Calculated properties

Q: What does optPBE-vdW give for LuPd2Sn [Fm-3m] (remark: without LO-TO splitting)?
A: The maximum zone-center phonon frequency (no LO-TO splitting) is 127 cm⁻¹.

Q: What does PBEsol give for Cu2GaAlSe4 [I-4] (+5.4% shear strain between [110] and [001]) (remark: without LO-TO splitting)?
A: The maximum zone-center phonon frequency (no LO-TO splitting) is 349 cm⁻¹.

Q: What does HSE06 give for ZnAu₂Sc₃ [#123] (remark: without LO-TO splitting)?
A: The maximum zone-center phonon frequency (no LO-TO splitting) is 236 cm⁻¹.

Task: estimate the PBEsol result for FePb₂O₂F₂ [#139] (remark: without LO-TO splitting).
Answer: maximum zone-center phonon frequency (no LO-TO splitting) 452 cm⁻¹

Q: What does PET-OMAD-S (machine-learned potential) give for Sn₇In [#121] (remark: without LO-TO splitting)?
A: The maximum zone-center phonon frequency (no LO-TO splitting) is 145 cm⁻¹.

Task: estimate the rVV10 result for Ge₃Si [#51] ((010) biaxial strain, ε = +1.5%) (remark: without LO-TO splitting).
Answer: maximum zone-center phonon frequency (no LO-TO splitting) 368 cm⁻¹

Q: What does rVV10 give for V₃Se₂ [#139] (remark: without LO-TO splitting)?
A: The maximum zone-center phonon frequency (no LO-TO splitting) is 349 cm⁻¹.

Q: What does PBEsol give for SrLiNaBr₄ [#8] (under 4 GPa) (remark: without LO-TO splitting)?
A: The maximum zone-center phonon frequency (no LO-TO splitting) is 278 cm⁻¹.

Task: estimate the PBEsol result for Sc2InAlN4 [Pm] (remark: without LO-TO splitting).
Answer: maximum zone-center phonon frequency (no LO-TO splitting) 666 cm⁻¹

Q: What does MACE-MPA-0+D3(BJ) (machine-learned potential) give for AgGa2S3I [Cm] (remark: without LO-TO splitting)?
A: The maximum zone-center phonon frequency (no LO-TO splitting) is 350 cm⁻¹.

Task: estimate the PBEsol result for NbZr2C [Cmcm] (+3% biaxial strain in the (010) plane, other dimensions held) (remark: without LO-TO splitting).
Answer: maximum zone-center phonon frequency (no LO-TO splitting) 463 cm⁻¹

Task: estimate the r2SCAN result for ZrMo2SiC4 [P3m1] (-0.5% biaxial strain in the (10-10) plane) (remark: without LO-TO splitting).
Answer: maximum zone-center phonon frequency (no LO-TO splitting) 773 cm⁻¹

Q: What does r2SCAN give for M'-TaGdO₄ (remark: without LO-TO splitting)?
A: The maximum zone-center phonon frequency (no LO-TO splitting) is 808 cm⁻¹.

Q: What does PBEsol give for wurtzite ZnSe [P63mc] (+1% uniaxial strain along [11-20], other dimensions held) (remark: without LO-TO splitting)?
A: The maximum zone-center phonon frequency (no LO-TO splitting) is 212 cm⁻¹.
In experiments on unstrained ZnSe (zinc blende, F-43m), the highest zone-centre phonon is 205 cm⁻¹ (powder, 300 K, Raman scattering).

Task: estimate the r2SCAN+D3(BJ) result for TiNb3S8 [R3m] (remark: without LO-TO splitting).
Answer: maximum zone-center phonon frequency (no LO-TO splitting) 392 cm⁻¹

Q: What does LDA give for YCo3B2 [P6/mmm] (remark: without LO-TO splitting)?
A: The maximum zone-center phonon frequency (no LO-TO splitting) is 641 cm⁻¹.